DFT results

We ran PBE+D3(BJ) on P substituting for Se (next to 3 Nb) in NbWSe2Te2 [P3m1] (1 in 8) and found that its average DOS within approximately ±0.4 eV of the Fermi level is 0.433 states/eV per atom. When a (110)-oriented Cu2 Ni1 surface [Fm-3m, No. 225] (7.5 Å thick) is calculated with DFT-LDA, the electron work function is 5.2 eV. When a (11-20)-oriented ordered Sn0.25Ge0.75 surface [P3m1, No. 156] (6.2 Å thick hydrogen-passivated film) is calculated with DFT-LDA, the valence band maximum below the vacuum level is 5.0 eV. When δ-zinc dichloride is calculated with SevenNet-l3i5 (machine-learned potential) (remark: doubtful: it relaxed to a cell whose proportions differ from the given one's by over 8%), the formation energy per atom is -1.2 eV per atom. In experiments on it, the formation enthalpy is -415.1 kJ/mol, or -1.434 eV per atom (at 298 K). When LaScAlGaO6 [R3] is calculated with DFT (PBE) (remark: doubtful), the hole effective mass (harmonic mean over directions) is 2.015 m0. When the (010) surface of Cu2SnS3 [Cc] (17.5 Å film) is calculated with DFT (PBE), the electron affinity is 4.9 eV. When Al3GaN2As2 [Cmm2] is calculated with RPBE, the average DOS within approximately ±0.4 eV of the Fermi level is 0.155 states/eV per atom. We ran DFT (PBE) on a neutral vacant vanadium site in Li2 O4 V1 Zn1 [P-6m2, No. 187] (periodic cell with 32 atoms) (remark: doubtful) and found that its average DOS within approximately ±0.4 eV of the Fermi level is 0.215 states/eV per atom and its spin polarization near the Fermi level is 6.79 %. When Bi2 Ga1 In1 O6 [R3, No. 146] is calculated with DFT (PBE), the cell volume per atom is 14 A^3/atom. When Ag1 Cl6 Rb2 Sb1 [Fm-3m, No. 225] is calculated with r2SCAN meta-GGA, the formation energy per atom is -1.5 eV per atom. When a (10-10)-oriented wurtzite mercuric telluride surface (8.0 Å thick) is calculated with HSE03, the valence band maximum below the vacuum level is 5.2 eV. In the lab, HgTe (F-43m) shows an ionisation energy of 5.5 eV (photoelectric threshold). When a neutral nitrogen self-interstitial in Al2 N1 P1 [R3m, No. 160] ((0001) biaxial strain ε = +0.75% (indexed on the ordered crystal's axes), 28 atoms per cell) is calculated with DFT (PBE), the calculated highest occupied to lowest unoccupied eigenvalue gap is 0.000 eV.